Static dielectric constant, by material and method

hexagonal La2O3 (P-3m1)
- lab: 30 (hexagonal)
- calculated, HSE: 26.4
- calculated, GGA-PBE: 30.64
- calculated, r²SCAN: 26.1

AsF3 (Pna21)
- lab: 5.7 (solid, below -6 C)
- calculated, r²SCAN: 3.6

chalcopyrite CuInS2 (I-42d)
- lab: 10.2 (4.2 K, exciton series in photoluminescence)
- calculated, r²SCAN: 12.1

Bi2Te3 (R-3m)
- lab: 75 (along c)
- lab: 290 (single crystal, in the basal plane, 15 K, far-infrared reflectivity)
- lab: 360 (in the basal plane, 298 K, free-carrier (Drude) part separated, infrared reflectance oscillator fit)
- calculated, GGA-PBE: 70

CaV2O6 (C2/m)
- lab: 10.2 (powder, microwave dielectric measurement)
- calculated, LDA: 11.8
- calculated, r²SCAN+D4: 11.2
- calculated, r²SCAN: 11.3

MgSiO3 (Pbca)
- lab: 8.23 (enstatite, natural mineral)
- calculated, GGA-PBEsol: 7.367
- calculated, r²SCAN: 6.9

La2Be2O5 (C2/c)
- lab: 25
- calculated, r²SCANh: 35.3
- calculated, r²SCAN: 36.8

Ba2Si3O8 (P21/c)
- lab: 8.2 (polycrystal, 98.6% dense, Hakki-Coleman resonator)
- calculated, r²SCAN0: 8
- calculated, r²SCAN: 8.34

Ca5(PO4)3F (P63/m)
- lab: 7.4 (apatite, single crystal, along c)
- calculated, r²SCAN: 9.81

PbF2 (Fm-3m)
- lab: 29.3 (cubic, temperature doubtful, printed as about 20 K)
- lab: 29 (fluorite, single crystal, 298 K)
- calculated, HSE: 40.8
- calculated, r²SCAN: 30.7
- calculated, GGA-PBEsol: 27.41

sarcopside-type Ni3(PO4)2
- lab: 6.23 (polycrystal, microwave resonance near 10 GHz)
- calculated, r²SCAN+U and HSE06: 6.35

Ca2AlNbO6 (P21/c)
- lab: 27 (ceramic, at 7.02 GHz)
- calculated, GGA-PBE: 27.2
- calculated, r²SCAN: 23.5
- calculated, HSE: 24.5

ferroelectric LiTaO3 (R3c)
- lab: 43 (298 K)
- calculated, GGA-PBEsol: 40.47
- calculated, r²SCAN: 37.4
- calculated, PBE0: 37.4

SrGa2S4 (Fddd)
- lab: 14 (orthorhombic)
- calculated, HSE: 8.74
- calculated, GGA-PBEsol: 9.4
- calculated, LDA: 9.29

β-Bi2Mo2O9
- lab: 38 (ceramic, at microwave frequency)
- calculated, GGA-PBE: 41.2
- calculated, r²SCAN+D4: 34.3
- calculated, HSE: 37.7

3R-CuAlO2
- lab: 9.3 (single crystal, in the basal plane, infrared reflectance and fringe fit)
- lab: 5.5 (single crystal, along c, polarized infrared reflectance)
- calculated, LDA: 9.466
- calculated, r²SCAN: 9
- calculated, GGA-PBE: 9.576